{"formula": "ordered GaP₀.₅As₀.₅", "sg": "Pm, no. 6", "case": "Pm chemical order, 56% hetero-pairs", "xc": "GW (G0W0@PBE)", "computed band gap [eV]": 1.74, "lab value": "GaP0.5As0.5 (alloy, F-43m): band gap = 2.0 eV (300 K)"}
{"formula": "Si₈TaTi₂Zr", "sg": "Pmm2, no. 25", "xc": "GGA-PBEsol", "computed band gap [eV]": 0.00}
{"formula": "Al₂GaIn₃N₆", "sg": "P3m1, no. 156", "case": "+0.5% equibiaxial strain in (101̄0)", "xc": "optB88-vdW", "computed band gap [eV]": 0.26}
{"formula": "BiFS₂Sr", "case": "ultrathin sheet", "xc": "HSE06@PBE", "computed band gap [eV]": 1.15}
{"formula": "ordered SnS₀.₅SeTe₀.₅", "sg": "P3̄m1, no. 164", "case": "at the lattice parameters of Mo₂SSe₂Te", "xc": "PBE+D3(BJ)", "computed band gap [eV]": 0.00}
{"formula": "Cd4SeTe3", "sg": "P-4m2", "xc": "HSE03", "computed band gap [eV]": 1.28}
{"formula": "ordered SnS₀.₅Se₀.₅", "case": "ultrathin sheet, at the lattice parameters of Ge₂SSe", "xc": "PBE0@PBE", "computed band gap [eV]": 2.18}
{"formula": "CuAu-ordered GaAlAs2", "sg": "P-4m2", "xc": "HSEsol", "computed band gap [eV]": 1.88}